Relaxed structures from a DFT study of interstitial Zn in Y3Al5O12 (Ia-3d)

They can include metastable forms and reference structures, such as a clean host or a free molecule. Learned potentials proposed many of the starting structures, and made any amorphous part.

A periodic cell (Al20O48Y12Zn), relaxed in r2SCAN with forces of up to 0.21 eV/Å left:
81
Lattice="6.0052 6.0052 -6.0052 6.0052 6.0052 6.0052 6.0052 -6.0052 -6.0052" pbc="T T T"
O 11.642 0.323 -10.367
O 13.413 2.619 -8.644
Zn 10.941 1.053 -8.527
O 9.106 1.357 -8.264
Al 12 2.935 -7.572
O 8.338 3.487 -7.187
O 7.787 -0.415 -6.636
O 6.602 -4.189 -6.363
O 12.588 4.222 -6.424
O 11.393 1.815 -6.227
Al 9.04 -1.492 -6.079
Y 14.862 4.498 -6.118
Y 9.002 1.522 -6.011
Al 9.032 4.561 -5.992
Al 12.036 0.037 -5.905
O 6.67 1.7 -5.73
O 10.254 -0.361 -5.474
O 13.776 6.409 -5.451
O 7.831 5.706 -5.423
O 8.472 -2.591 -4.828
O 14.356 2.606 -4.829
O 9.622 3.419 -4.787
Al 6.178 2.8 -4.542
Y 11.981 3.075 -4.505
Y 6.016 -3.002 -4.428
O 6.378 -0.591 -4.235
O 12.379 0.607 -4.171
O 11.651 5.42 -4.239
O 15.243 4.729 -3.761
Al 4.954 4.793 -3.742
O 8.629 1.244 -3.633
O 9.439 7.279 -3.621
O 4.821 2.651 -3.421
O 7.271 3.557 -3.421
O 13.186 8.48 -3.397
Y 4.497 -0.031 -2.999
Al 7.514 0.011 -3.03
Y 10.507 0.066 -2.991
Al 9.03 3.048 -3.006
Al 14.913 2.981 -3.023
Al 10.522 6.022 -3.023
Y 13.566 6.036 -3.009
Y 7.511 6.204 -2.975
O 4.74 -2.187 -2.572
O 10.782 2.421 -2.623
O 13.191 3.6 -2.627
O 8.688 -1.139 -2.417
O 2.654 1.216 -2.431
O 9.359 4.842 -2.392
O 5.581 5.112 -2.064
O 6.367 0.642 -1.837
O 11.654 6.601 -1.808
Y 6.079 2.975 -1.481
Al 11.991 3.022 -1.481
Y 12.018 9.002 -1.535
O 3.58 3.351 -1.278
O 8.445 2.644 -1.202
O 9.68 8.669 -1.217
O 4.234 -0.307 -0.594
O 10.229 0.331 -0.617
O 7.76 6.403 -0.617
O 11.363 4.216 -0.353
Al 5.995 0.023 -0.014
Y 3.029 1.545 0.003
Al 9.047 1.498 0.02
Y 9.021 4.514 -0.003
Al 12.025 5.953 -0.047
Al 9.019 7.524 -0.03
O 6.612 4.261 0.331
O 5.409 1.828 0.36
O 11.439 10.144 0.524
O 10.235 6.408 0.596
O 9.624 2.629 1.256
Al 5.993 3.062 1.475
O 8.609 4.815 2.352
O 4.819 3.696 2.621
Al 3.091 3.087 2.948
Al 8.948 3.086 3.032
Al 7.51 6.009 3.014
O 6.376 5.398 4.227
Al 6.071 6.037 5.924
